Simulation summary

At the PBEsol level, SnSi2O6 [C2] (-1.5% [100] uniaxial strain) shows a frequency of the lowest Γ-point optical mode (negative values denote imaginary frequencies) of 111.3 cm^-1.
According to PBE, ordered CdSe0.5Te0.5 [R3m] (under biaxial strain of -2% in the (0001) plane) has a frequency of the lowest Γ-point optical mode (negative values denote imaginary frequencies) of 30.34 cm^-1.
At the PET-OMat-S (machine-learned potential) level, cubic GeTe [Fm-3m] shows a bulk modulus B0 of 36 GPa. Measurements on GeTe (R3m) find a bulk modulus of 49.9 GPa.
At the LDA level, RbGaSiO4 [P63] (remark: doubtful) shows a mh* (harmonic average over directions) of 2.545 m_e.
At the MEAM (force field) level, Mn2Fe3Ni5 [P2/m] (remark: doubtful: it relaxed to a cell whose proportions differ from the given one's by over 8%) shows a Voigt–Reuss–Hill shear modulus of 61.86 GPa, a VRH Young's modulus of 165.6 GPa, an isotropic Poisson ratio (VRH) of 0.338, a longitudinal sound speed in the polycrystalline material of 5.561 km s⁻¹, a polycrystalline shear wave velocity of 2.748 km s⁻¹ and a Debye temperature from elastic constants of 406.1 K.
According to MACE-MPA-0 (machine-learned potential), HoAgSe2 [I41/amd] (remark: without LO-TO splitting) has an ω_max(Γ) of 156 cm^-1.
According to PBE+D3(BJ), NaH [Fm-3m] (-1.2% [001] uniaxial strain) has an effective mass of electrons of 0.47 m_e.
At the PBEsol level, Rb2AgMnF6 [Fm-3m] (-0.8% [111] uniaxial strain) shows a magnetization M of 0.40 μB/atom.
According to PET-OMAD-S (machine-learned potential), TlGaTe2 [R-3m] has a cell volume per atom of 27.9 Å³ per atom. Experiment gives TlGaTe2 (I4/mcm) a volume of 30.48 Å³/atom (diffraction).
At the HSE06@PBE level, Ga4TeSe2S [P3m1] shows a calculated band gap of 1.00 eV.
At the GFN1-xTB (tight binding) level, ScTi3N4 [Pm-3m] shows a longitudinal sound speed in the polycrystalline material of 7.263 km s⁻¹, a polycrystalline shear wave velocity of 3.936 km s⁻¹ and a Debye temperature from elastic constants of 621.8 K.
According to r2SCAN+SOC, AgPbAs [P42/mmc] has a DOS near EF (about ±0.2 eV) of 0.227 states/eV per atom.